Simulation summary

1. Zn4CuPdLa2 [Amm2, no. 38]: r²SCAN+SOC cell volume per atom 19 Å3/atom
2. InPdRuLi [F-43m, no. 216]: WC density of electronic states g(E) within roughly 0.2 eV on either side of the Fermi level 0.814 states/eV per atom, avg. Fermi velocity vF 3.891 10⁵ m/s
3. Mg4RhCu [P4/mmm]: DFT (r2SCAN) product of resistivity and electron mean free path along the c direction 15.43 10⁻¹⁶ Ω m²
4. half-Heusler BiNiY [F-43m, no. 216]: DFT-PBEsol (remark: doubtful: the gap is so narrow that the bands may be inverted) harmonic mean of the directional hole effective masses 0.188 m_0; vs measured: hole mass = 0.4 m_e (powder, 300 K, density-of-states mass from Seebeck and Hall data)